DFT results

Within DFT (PBEsol), the (010) surface of BaIn4Sb2 in C2/m (12.7 Å film) is found to have a near-Fermi-level density of states (DOS, window half-width ≈ 0.2 eV) of 0.412 states/eV per atom.
Scandium substituting for ruthenium (Sc_Ru) in FeSi-type RuSi in P2_13 (sublattice concentration 1/16) was studied in DFT (PBEsol), where its computed electronic gap between occupied and empty levels equals 0.000 eV.
Within DFT (PBEsol), a neutral antimony-site vacancy (V_Sb) (site 2 of 7) in AlGa6Sb7 in Cm (simulation box of 42 atoms) is found to have an average displacement of first-nearest-neighbor atoms away from the defect site of -0.536 Å and a maximum host-atom displacement of 0.818 Å.
Cd8S5Te3 in Cm was studied in DFT (LDA), where its computed electronic gap between occupied and empty levels equals 0.000 eV.
Within r2SCAN+D3(BJ)-ATM, zinc substituting for palladium (Zn_Pd) in CuPd2Sc in P4/mmm (sublattice concentration 1/16) is found to have a substitution energy E_sub of 2.00 eV.
Sn2Rh2Sr (100) in I4/mmm (6.6-Å-thick slab) was studied in DFT (PBEsol), where its near-Fermi-level density of states (DOS, window half-width ≈ 0.2 eV) equals 0.634 states/eV per atom.
GeTe in P2_1 was studied in HSE06+D3(BJ), where its cell volume per atom equals 28.6 Å³ per atom. As measured, GeTe (Fm-3m) has a volume of 26.81 Å³/atom (diffraction).
Within PET-OMAD-S (machine-learned potential), indium substituting for zinc (In_Zn) (site 2 of 2) in GaZn3Hf2 in Fmmm (sublattice concentration 1/18) is found to have a substitution energy E_sub of 0.47 eV.
Within DFT (r2SCAN), In substituting for Al in YSc2AlO6 in R3 (1 in 4) is found to have a cell parameter a of 5.347 Å, a c of 14.26 Å, a ⟨dNN⟩ (dopant site, 6-fold coordination) of 2.169 Å and a ΔV/V (per-atom volumes) of 2.390 %.
Cadmium substituting for indium (Cd_In) (site 1 of 2) in In2LaCsI6 in R3 (25% Cd substitution) was studied in r2SCAN+rVV10, where its net spin magnetic moment per cell equals 1 μB and its maximum local spin moment equals 0.309 μB.
Within r2SCAN+D3(BJ)-ATM, the (110) surface of AgCu4Zn5 in P4/mmm (8.1 Å film) is found to have a surface formation energy of 1.52 J/m2.
CuAgSiSSe2 in P21 was studied in DFT (r2SCAN), where its cell volume per atom equals 21.3 Å³ per atom.
Ga2BN2P (100) in Imm2 (9.6-Å-thick slab) was studied in hybrid DFT (HSE06), where its ionization energy equals 5.87 eV.
Within PET-OMAD-S (machine-learned potential), a neutral Sb vacancy in La4SbN2 in P21/m (28-atom cell, from the pure elements) is found to have a formation energy E_f of 2.59 eV.
Within DFT (r2SCAN), AlInSe2 (010) in P-1 (15.1-Å-thick slab) is found to have an ionization energy of 5.22 eV.
Within DFT (PBEsol), the (010) surface of Ag2InSe2S in Cc (18.7 Å film) is found to have a near-Fermi-level density of states (DOS, window half-width ≈ 0.2 eV) of 0.593 states/eV per atom.
Ga substituting for Sn (site 1 of 2) in CaRu4Sn6 in I-42m (1 in 18) was studied in PET-OMAD-S (machine-learned potential), where its substitution energy E_sub equals 0.29 eV.
Al8Pt4MoTaTi2 in Fmm2 was studied in MACE-MPA-0 (machine-learned potential), where its formation energy from the elements equals -0.51 eV/atom.
Within DFT (r2SCAN), Fe3As (0001) in P6_3/mmc (4.2-Å-thick slab) is found to have a surface formation energy of 1.37 J/m2.
Within r2SCAN+SOC, the (110) surface of HgTl in Pm-3m (8.0 Å film) is found to have a near-Fermi-level density of states (DOS, window half-width ≈ 0.2 eV) of 0.553 states/eV per atom.
Within hybrid DFT (HSE06), a neutral platinum-on-germanium antisite (Pt_Ge) (9-fold site) in PtCa2Ge2 in C2/m (relative to the pure elements, supercell of 30 atoms) (remark: doubtful: it includes the strain energy of another functional's geometry) is found to have a formation energy E_f of -0.13 eV.
Within DFT (PBEsol), Au3Ag5Hf2 in Amm2 (remark: doubtful: it relaxed to a cell whose proportions differ from the given one's by over 8%) is found to have a formation energy from the elements of -0.14 eV/atom.
Within PET-OMat-S (machine-learned potential), a neutral palladium-site vacancy (V_Pd) in Ga2PdIrLa in P4/nmm (relative to the pure elements, supercell of 30 atoms) is found to have a formation energy E_f of 1.44 eV.
InGa2TeSSe in Cm was studied in r2SCAN-L (remark: doubtful: it includes the strain energy of another functional's geometry), where its formation energy from the elements equals -0.55 eV/atom.